{"compound": "Zn3InGaO6", "space_group": "R3m", "method": "HSE06", "computed Eg (direct) [eV]": 2.80, "computed energy gap including spin-orbit interaction [eV]": 2.79, "crystallographic density Dx [g/cm3]": 6.10, "formation energy with respect to competing phases [meV/atom]": 12, "lab value": "Zn3InGaO6 (amorphous): optical gap 2.95 eV (298 K, nominal target composition, film Zn content differs, Tauc plot)"}
{"compound": "Li3BiBr6", "space_group": "C2/m", "method": "HSE06", "computed Eg (direct) [eV]": 4.11}
{"compound": "RbSn3As3", "space_group": "Pnma", "method": "HSE06", "computed Eg (direct) [eV]": 1.19}
{"compound": "Bi3InS6", "space_group": "P2_1/m", "method": "HSE06", "computed Eg (direct) [eV]": 1.78, "computed energy gap including spin-orbit interaction [eV]": 1.36}
{"compound": "Cs2PdI6", "space_group": "I4/mmm", "method": "HSEsol", "computed Eg (direct) [eV]": 1.66, "crystallographic density Dx [g/cm3]": 5.18, "formation energy with respect to competing phases [meV/atom]": 5}
{"compound": "InSbS3", "space_group": "Cmc2_1", "method": "HSE06", "computed Eg (direct) [eV]": 1.68, "computed energy gap including spin-orbit interaction [eV]": 1.05}
{"compound": "Sr2Y2Hf2O9", "space_group": "P-3c1", "method": "HSE06", "computed Eg (direct) [eV]": 5.60, "computed energy gap including spin-orbit interaction [eV]": 5.52, "crystallographic density Dx [g/cm3]": 6.57, "formation energy with respect to competing phases [meV/atom]": 165}
{"compound": "ordered CdTe0.5S0.5", "space_group": "P3m1", "method": "HSE06", "computed Eg (direct) [eV]": 0.89, "computed energy gap including spin-orbit interaction [eV]": 0.60}
{"compound": "Rb2Ca2Si3O9", "space_group": "Pc", "method": "HSE06", "computed Eg (direct) [eV]": 5.88}
{"compound": "Sr3Ga2N4", "space_group": "Pnna", "method": "HSE06", "computed Eg (direct) [eV]": 2.76}
{"compound": "Au2GeO3", "space_group": "P2_12_12_1", "method": "HSE06", "computed Eg (direct) [eV]": 1.68}
{"compound": "CsBF4", "space_group": "Pnma", "method": "HSE06", "computed Eg (direct) [eV]": 10.26}
{"compound": "Zn2SnSiP4", "space_group": "I-4", "method": "HSE06", "computed Eg (direct) [eV]": 2.20, "computed energy gap including spin-orbit interaction [eV]": 2.00, "crystallographic density Dx [g/cm3]": 3.99, "formation energy with respect to competing phases [meV/atom]": 8}
{"compound": "Nd2Hf2O7", "space_group": "Fd-3m", "method": "HSE06", "remark": "4f levels left out", "computed Eg (direct) [eV]": 5.52, "lab value": "band gap 5.0 eV (single crystal, ultraviolet absorption)"}
{"compound": "Rb2Ga2B2P4O16(OH)2", "space_group": "P-1", "method": "HSE06", "computed Eg (direct) [eV]": 6.99}
{"compound": "c-boron arsenide", "method": "HSE06", "computed Eg (direct) [eV]": 4.12, "computed energy gap including spin-orbit interaction [eV]": 1.75, "crystallographic density Dx [g/cm3]": 5.24, "formation energy with respect to competing phases [meV/atom]": 14, "lab value": "smallest direct gap 4.12 eV (298 K, ellipsometry), band gap 1.82 eV (cubic (zinc blende), single crystal, 300 K, UV-visible absorption), density 5.22 g/cm³ (zincblende, 300 K)"}
{"compound": "AgCuCdSnSe4", "space_group": "I-4", "method": "HSE06+D3", "computed Eg (direct) [eV]": 0.78, "computed energy gap including spin-orbit interaction [eV]": 0.68, "crystallographic density Dx [g/cm3]": 5.91, "formation energy with respect to competing phases [meV/atom]": 19}
{"compound": "ZnInAsSe", "space_group": "R3m", "method": "HSE06", "computed Eg (direct) [eV]": 0.95, "computed energy gap including spin-orbit interaction [eV]": 0.82, "crystallographic density Dx [g/cm3]": 5.32, "formation energy with respect to competing phases [meV/atom]": 46}
{"compound": "CuCdAlTe3", "space_group": "Cm", "method": "HSE06", "computed Eg (direct) [eV]": 1.47, "crystallographic density Dx [g/cm3]": 5.40, "formation energy with respect to competing phases [meV/atom]": 19}
{"compound": "NaAlTe2", "space_group": "I4/mcm", "method": "HSE06", "computed Eg (direct) [eV]": 2.07, "computed energy gap including spin-orbit interaction [eV]": 1.97, "crystallographic density Dx [g/cm3]": 4.34, "formation energy with respect to competing phases [meV/atom]": 14}
{"compound": "ZnTiNb2O8", "space_group": "C2/c", "method": "HSE06", "computed Eg (direct) [eV]": 4.60}
{"compound": "CdBe2Se3", "space_group": "Fdd2", "method": "HSE06", "computed Eg (direct) [eV]": 3.34}
{"compound": "ordered ZnTe0.75Se0.25", "space_group": "P-43m", "method": "HSE06+D3", "computed Eg (direct) [eV]": 2.15, "computed energy gap including spin-orbit interaction [eV]": 1.87, "crystallographic density Dx [g/cm3]": 5.74, "formation energy with respect to competing phases [meV/atom]": 17}
{"compound": "CsAsBr4", "space_group": "P-1", "method": "HSE06", "computed Eg (direct) [eV]": 3.47}